Computed values

PtCu3Ag2 in P-3m1 by OFR2 => enthalpy of formation 0.03 eV/atom
monoclinic WNi₂Pt₂ in C2/m, #12 by DFT-HSE06 => enthalpy of formation -0.19 eV/atom
trigonal MgZn₃S₃Te in P3m1, #156 by PET-OMAD-S+D3(BJ) (machine-learned potential) => enthalpy of formation -0.76 eV/atom
PtSn in Pnma by DFT-PBEsol => enthalpy of formation -0.54 eV/atom; vs experimental value: PtSn (NiAs type, P63/mmc): formation enthalpy = -117 kJ/mol, or -0.607 eV/atom (298 K)
Hf2CSi in P63/mmc by DFT-r2SCAN => enthalpy of formation -0.87 eV/atom
hexagonal ZrPd₂Sn in P6₃/mmc, #194 by optB86b-vdW => enthalpy of formation -0.72 eV/atom
tetragonal SnSi₅ in I4̄m2, #119 by DFT-r2SCAN => enthalpy of formation 0.10 eV/atom
Ta4AuC2P in P-6m2 by DFT (LDA) => enthalpy of formation -0.69 eV/atom
tetragonal Ti₂NiGa in P4/mmm, #123 by r2SCAN+rVV10 => enthalpy of formation -0.43 eV/atom
TlPbTeI in R3m by rSCAN => enthalpy of formation -0.64 eV/atom
trigonal Cd₅MgS₄Te₂ in P3m1, #156 by DFT-HSE06 => enthalpy of formation -0.78 eV/atom
YTlSSe in P-6m2 by WC => enthalpy of formation -1.45 eV/atom
cubic MgNbIrNi in F4̄3m, #216 by RPA@r2SCAN => enthalpy of formation -0.35 eV/atom
CaYSeS in R3m by DFT-PBEsol => enthalpy of formation -2.06 eV/atom
Heusler FeCo₂Ga by TPSS => enthalpy of formation -0.29 eV/atom; vs experimental value: formation enthalpy = -103.2 kJ/mol (powder, 298 K, high-temperature direct synthesis calorimetry)
tetragonal BaMg₂P₂ in I4/mmm, #139 by PET-OMat-S (machine-learned potential) => enthalpy of formation -0.92 eV/atom
HgZnSn2Sb4 in I-4 by PET-OMAD-S (machine-learned potential) => enthalpy of formation 0.02 eV/atom
monoclinic ordered Hf₀.₂Ti₀.₈S₂ in C2/m, #12 by rVV10 => enthalpy of formation -1.48 eV/atom
cubic Ba₂ScFeO₆ in Fm3̄m, #225 by DFT-HSE06 (remark: not the ground state) => enthalpy of formation -2.48 eV/atom
cubic sodium thioantimonate by DFT-r2SCAN => enthalpy of formation -0.95 eV/atom
orthorhombic AlTi in Cmme, #67 by DFT-HSE06 (remark: doubtful: it includes the strain energy of another functional's geometry) => enthalpy of formation -0.17 eV/atom; vs experimental value: AlTi (P4/mmm): formation enthalpy = -17.4 kcal/mol, or -0.377 eV/atom (298 K)
ZrHfRu in I4mm by DFT-r2SCAN => enthalpy of formation -0.48 eV/atom
Ni3CuSi2 in P6/mmm by DFT-r2SCAN => enthalpy of formation -0.23 eV/atom
monoclinic ordered SnS₀.₅Te₁.₅ in Cm, #8 by DFT-r2SCAN (remark: doubtful: it includes the strain energy of another functional's geometry) => enthalpy of formation -0.18 eV/atom
orthorhombic ScAl₃Si₂O₁₀ in Pnn2, #34 by r2SCAN+rVV10 => enthalpy of formation -3.30 eV/atom
monoclinic Hf₂SnTe₃H₆ in Cm, #8 by DFT-r2SCAN => enthalpy of formation -0.15 eV/atom
tetragonal PdNiGa₂ in P4/mmm, #123 by RPA@r2SCAN => enthalpy of formation -0.49 eV/atom
triclinic Ag₂InGaSSe₃ in P1, #1 by PET-OMAD-S (machine-learned potential) => enthalpy of formation -0.41 eV/atom
orthorhombic RbAgZnSe₂ in Cmme, #67 by DFT-r2SCAN => enthalpy of formation -0.84 eV/atom
W2TiC2Si in Cm by BEEF-vdW (remark: doubtful: it includes the strain energy of another functional's geometry) => enthalpy of formation 0.02 eV/atom
hexagonal Cu₂Zn₄GeSi in P6̄m2, #187 by SOGGA => enthalpy of formation 0.10 eV/atom
tetragonal BaNbNiAs₂ in I4̄m2, #119 by AM05 => enthalpy of formation -0.71 eV/atom